With GGA-PBEsol, we obtain for Cu4ScGa3O8 in P-3m1 a calculated direct band gap of 1.494 eV.
Calculations on Zn2SSe in P3m1 with DFT-LDA yield a calculated direct band gap of 1.629 eV.
Calculations on La2O2Se in P-3m1 (-3% isotropic strain within the (0001) plane) with HSE06@PBE yield a calculated direct band gap of 3.704 eV.
With PBE0, we obtain for InGaAlP3 in P3m1 a calculated direct band gap of 2.734 eV.
With PBE+D3, we obtain for RbKBrI in P4/mmm (+2.4% isotropic strain within the (001) plane) a calculated direct band gap of 3.792 eV.
Calculations on Ga5AlP3As3 in Cm (uniaxial [100] strain of +1%) with HSE06@PBE yield a calculated direct band gap of 1.867 eV.
Calculations on a free-standing 2D crystal of Mo3SSe3Te2 (biaxial in-plane strain ε = +1%) with revPBE yield a calculated direct band gap of 1.319 eV.
With HSE06@PBE, we obtain for demicheleite-(Br) (BiSBr) in Pnma (-3% biaxial strain in the (100) plane) a calculated direct band gap of 2.869 eV. When BiSBr (Pnma) is measured, the smallest direct gap is 2.03 eV (film, photothermal deflection spectroscopy).
Calculations on rock salt PbSe (+1% isotropic strain within the (111) plane) with GW (G₀W₀@LDA) yield a calculated direct band gap of 0.580 eV. When unstrained PbSe (rocksalt, Fm-3m) is measured, the smallest direct gap is 0.29 eV (300 K, direct).
With HSE06@PBE, we obtain for theta-Al2O3 (uniaxial [010] strain of -0.8%) a calculated direct band gap of 7.080 eV. Experiment gives unstrained Al2O3 (R-3c) a band gap of 8.8 eV.
Calculations on ZrGeO4 in P4/nbm with GGA-PBEsol yield a calculated direct band gap of 3.658 eV.
With r²SCAN, we obtain for NaAlSSe in R3m a calculated direct band gap of 1.460 eV.
With HSE06@PBE, we obtain for t-HfO2 (-1.2% isotropic strain within the (001) plane) a calculated direct band gap of 6.481 eV. In the lab, unstrained HfO2 (monoclinic, P21/c) shows a smallest direct gap of 5.61 eV (powder, 300 K, diffuse reflectance).
With B3LYP, we obtain for SrCaTi2O6 in I-42m a calculated direct band gap of 4.055 eV.
With GGA-PBEsol, we obtain for a sheet of Ge2SSe (+1% biaxial strain in its plane) a calculated direct band gap of 1.120 eV.
With GGA-PBEsol, we obtain for pyrochlore Bi2Sn2O7 in Fd-3m (under 1.5 GPa) a calculated direct band gap of 2.923 eV.
With HSE06+D3(BJ), we obtain for InGa3Al2N6 in P3m1 a calculated direct band gap of 2.017 eV.
With GGA-PBEsol, we obtain for Sr2CdTeO6 in C2/m a calculated direct band gap of 1.808 eV. As measured, Sr2CdTeO6 (P21/c) has a band gap of 3.8 eV (powder, diffuse reflectance).
Calculations on YGa3Al4N8 in Pm with GGA-PBE yield a calculated direct band gap of 2.701 eV.
With GLLB-SC, we obtain for a sheet of PtZrTiS6 a calculated direct band gap of 1.953 eV.
With PBE0, we obtain for GaAl6P7 in Cm a calculated direct band gap of 3.305 eV.
With WC, we obtain for Cs2LiYCl6 in Fm-3m (at 4 GPa) a calculated direct band gap of 4.740 eV. Experiment gives Cs2LiYCl6 (Fm-3m) at ambient pressure a band gap of 7.5 eV (estimate from optical spectroscopy).
Calculations on HfPbSi2O8 in Pmmm with PBE0@PBE yield a calculated direct band gap of 2.737 eV.
Calculations on rutile GeO2 (+6.75% shear deformation between [100] and [001]) with WC yield a calculated direct band gap of 1.533 eV. In the lab, unstrained GeO2 (rutile, P42/mnm) shows a band gap of 4.68 eV.